Simulation summary

MgZn3Te4 (P-43m), -3% biaxial strain in the (110) plane by DFT (LDA) => V/N 28.3 Å³ per atom
Ti2TaSn (Cmcm) by DFT-r2SCAN => V/N 17.9 Å³ per atom
ordered BaAgI₀.₅Br₂.₅ (Cm, No. 8) by DFT-r2SCAN => V/N 35.5 Å³ per atom
SnRh₂Cr (I4/mmm, No. 139), -2% axial strain in the [110] direction by HSE03 => V/N 15.0 Å³ per atom
IrAuS₂ (R3̄m, No. 166), -1% axial strain in the [0001] direction by DFT-PBEsol => V/N 18.8 Å³ per atom
B₂NAs (P4̄m2, No. 115), -1.6% axial strain in the [001] direction by DFT-HSE06 => V/N 9.3 Å³ per atom
InTi₂N MAX phase by r²SCAN+rVV10 => V/N 14.2 Å³ per atom
SnCuNi₂ (P6₃/mmc, No. 194) by DFT-r2SCAN => V/N 13.8 Å³ per atom [observed: SnCuNi2 (Fm-3m): volume = 13.05 Å³/atom (diffraction)]
SnSrO₃ (Imma, No. 74) by MS-B86bl => V/N 13.7 Å³ per atom [observed: SnSrO3 (Pnma): volume = 13.13 Å³/atom (diffraction)]
PdPtMg₂ (I4/mmm, No. 139) by WC => V/N 15.5 Å³ per atom
Ga2B2N2SbAs (Cm) by PET-OMat-S (machine-learned potential) => V/N 14.3 Å³ per atom
ZnIr₃ (Pmmm, No. 47) by vdW-DF-cx => V/N 14.0 Å³ per atom
ordered PtS₀.₆SeTe₀.₄ (P3m1, No. 156), under 4 GPa by optB88-vdW => V/N 20.4 Å³ per atom
In2GaAl2Sb5 (R3m), at 2 GPa by DFT (LDA) => V/N 29.3 Å³ per atom
GaTa₂C (R3m, No. 160) by OFR2 => V/N 14.0 Å³ per atom
ordered Hg₀.₅Zn₀.₅S₀.₇₅Se₀.₂₅ (R3m, No. 160) by PET-OMAD-S (machine-learned potential) => V/N 23.0 Å³ per atom
W2RuAl3 (P63/mmc) by DFT-PBEsol => V/N 14.2 Å³ per atom
Na₂SiSO₆ (R3, No. 146) by r²SCAN+D3(BJ) => V/N 9.6 Å³ per atom
B1 AlN by B1WC => V/N 8.1 Å³ per atom [observed: AlN (P63mc): volume = 10.43 Å³/atom (diffraction)]
Zr₂N₂O (I4/mmm, No. 139) by DFT-r2SCAN => V/N 17.8 Å³ per atom
Ga₂Pt₂Rh (P3̄m1, No. 164) by vdW-DF3-opt1 => V/N 15.4 Å³ per atom
KHBrI (Pm, No. 6) by DFT (LDA) => V/N 33.1 Å³ per atom
ScZr3 (P-6m2) by DFT-HSE06 => V/N 23.8 Å³ per atom
Al₉Cu₂Sr (P6/mmm, No. 191) by rMS-RPBEl => V/N 18.6 Å³ per atom
CuInGeS4 (I-4), +1% biaxial strain in the (100) plane by DFT-PBEsol => V/N 21.9 Å³ per atom
InPdRuCd (F4̄3m, No. 216) by HISS+SOC => V/N 16.5 Å³ per atom
ZnAuCsTe₂ (Cmme, No. 67) by DFT-HSE06 => V/N 36.0 Å³ per atom
FrCs3Br4 (Cmmm), -1.5% biaxial strain in the (010) plane by PET-MAD-S 1.6+D3(BJ) (machine-learned potential) => V/N 47.2 Å³ per atom
ZnCuAgSiTe₄ (I4̄, No. 82) by DFT-PBEsol => V/N 27.5 Å³ per atom
full-Heusler SnRu₂Ti by DFT (LDA) => V/N 14.7 Å³ per atom
ordered InTe₀.₂₅S₀.₇₅ (Pm, No. 6) by DFT-PBEsol => V/N 25.3 Å³ per atom
Cd₃PClI₂ (Pm, No. 6) by DFT-r2SCAN => V/N 34.2 Å³ per atom